{"formula": "Mg3ZnO4", "sg": "Pm-3m", "case": "-1.2% uniaxial strain along [111]", "xc": "RPBE", "calculated lowest direct band-gap energy E_dir [eV]": 3.024}
{"formula": "TaSnSi", "sg": "P3212", "xc": "PET-OMat-S (machine-learned potential)", "remark": "without LO-TO splitting", "maximum zone-center phonon frequency (no LO-TO splitting) [cm⁻¹]": 311}
{"formula": "CdI2-type iron dibromide", "sg": "P-3m1", "xc": "LDA", "average volume per atom [Å³/atom]": 23, "measured": "volume 25.63 Å³/atom (293 K, diffraction)"}
{"formula": "InGaO3", "sg": "R3c", "case": "+1.6% biaxial strain in the (11-20) plane", "xc": "PET-MAD-S 1.6 (machine-learned potential)", "energy relative to the unstrained structure [meV per atom]": 5.167, "average in-plane stress (tensile positive) [GPa]": 4.524}